First-principles data

When unstrained BeO (wurtzite, P63mc) is measured, the band gap is 10.6 eV. We ran r2SCAN on α-beryllia (strained +3.6% in shear between [11-20] and [1-100]) and found that its calculated energy band gap is 8.45 eV.
When SmMnGa (No. 129) is calculated with MACE-MPA-0 (machine-learned potential), the lowest optical-branch frequency at the BZ center (negative for an imaginary mode) is 64.41 cm-1.
We ran PBEsol on Ba3Mg2Cu2Bi4 (No. 164) (+2% (0001) biaxial strain) and found that its average volume per atom is 31.9 Å^3/atom.
When tetragonal cesium superoxide (No. 139) ((001) in-plane biaxial strain of +2.4%, no out-of-plane cell relaxation) is calculated with PET-OMat-S (machine-learned potential), the lowest optical-branch frequency at the BZ center (negative for an imaginary mode) is 78.10 cm-1.
We ran r2SCAN on CrAg3Te4 (P-42m) and found that its mean density of states in a window of roughly ±0.4 eV centred on EF is 0.562 states/eV per atom, its spin polarisation near the Fermi level is 24.85 %, its maximum site-projected spin moment is 2.786 Bohr magnetons and its ΔE vs. P-43m order is 0.502 meV atom⁻¹.
We ran PET-OMat-S (machine-learned potential) on HfTi5C4 (No. 156) (at p = 16 GPa) and found that its average volume per atom is 11.8 Å^3/atom.
When HfZrSnTe6 (No. 156) (+1.6% (11-20) biaxial strain) is calculated with r²SCAN+rVV10, the lattice parameter along the a axis is 4.070 Å, the lattice parameter c is 20.67 Å, the ρ is 6.536 g/cm^3, the average nearest-neighbor distance is 2.914 Å, the shortest Zr–neighbor distance in the first coordination shell is 2.916 Å and the maximum first-shell bond length around zirconium is 2.934 Å.
We ran r2SCAN on MnPb3S2Te2 (No. 166) and found that its E_form is -0.57 eV per atom.
We ran r²SCAN+D3(BJ) on CIF3 (Cmc21) (remark: doubtful: two programs disagree under rev-vdW-DF2) and found that its average volume per atom is 19.4 Å^3/atom.
We ran LDA (VWN) on CoPtPdCu (P4mm) (spins up-up-down) and found that its mean density of states in a window of roughly ±0.4 eV centred on EF is 1.230 states/eV per atom, its spin polarisation near the Fermi level is -12.16 %, its maximum site-projected spin moment is 1.845 Bohr magnetons and its total energy relative to the calculation initialised with parallel magnetic moments is 178.0 meV per Co atom.
We ran r2SCAN on Fe2NiAlC (No. 123) and found that its calculated energy band gap is 0.00 eV.
We ran HSE06 on tungsten digermanide (No. 139) (+1.2% (001) biaxial strain) and found that its average volume per atom is 15.2 Å^3/atom.
We ran r²SCAN+rVV10+SOC on Pb2Sn2SeS3 (No. 65) (uniaxial [001] strain of +1%, laterally clamped) and found that its calculated energy band gap is 0.00 eV.
We ran PBEsol on AgMgPS2O2 (C2) and found that its electron effective mass is 0.35 m_e.
We ran r²SCAN+D3(BJ) on CuSn2O3 (P4mm) (-1.5% uniaxial strain along [110]) and found that its mean density of states in a window of roughly ±0.4 eV centred on EF is 0.230 states/eV per atom, its ΔE vs. the undeformed cell is 2.326 meV atom⁻¹ and its uniaxial normal stress (compression negative) is -2.950 GPa.
We ran PBEsol on Cs5AuO2Se (No. 123) (remark: doubtful) and found that its electron effective mass is 0.95 m_e.